DFT results

We ran GGA-PBEsol on Ru<sub>6</sub>LaLuSi<sub>4</sub> (#191) (remark: doubtful) and found that its average DOS within approximately ±0.4 eV of the Fermi level is 0.819 states/eV per atom. We ran GGA-PBEsol on W<sub>7</sub>Ru (#229) (-0.8% uniaxial deformation along [111]) and found that its volume per atom is 15.4 Å³/atom. When SnBaO<sub>2</sub>S (#123) (external pressure of 3 GPa) is calculated with GGA-PBEsol, the unit-cell edge length a is 4.192 Å, the lattice constant c is 4.903 Å, the density ρ is 6.170 g/cm3, the average nearest-neighbor distance is 2.341 Å and the mean Ba-site bond distance (CN = 12) is 3.138 Å. When NiAs-type CrTe is calculated with SevenNet-l3i5 (machine-learned potential), the volume per atom is 23.3 Å³/atom. Measurements on it find a volume of 21.31 Å³/atom (diffraction). When Al<sub>2</sub>CuIrNi<sub>2</sub> (#115) is calculated with PW91 (remark: doubtful: it includes the strain energy of another functional's geometry), the formation energy from the elements is -0.14 eV per atom. When CdCl2-type NiI<sub>2</sub> is calculated with LDA (remark: not the ground state), the net magnetization is 0.38 Bohr magnetons per atom. We ran GGA-PBEsol on GeSn<sub>2</sub>SSe<sub>2</sub> (#156) and found that its shear modulus (VRH average) is 27.46 GPa, its Hill-averaged Young's modulus is 69.33 GPa, its elastic modulus C<sub>11</sub> is 98.62 GPa, its elastic modulus C<sub>12</sub> is 26.39 GPa, its elastic modulus C<sub>13</sub> is 34.52 GPa and its elastic modulus C<sub>33</sub> is 58.74 GPa. We ran PBE+D3 on Al<sub>5</sub>In<sub>3</sub>N<sub>8</sub> (#156) (+1.5% uniaxial deformation along [0001]) and found that its calculated E<sub>g</sub> (direct) is 0.460 eV.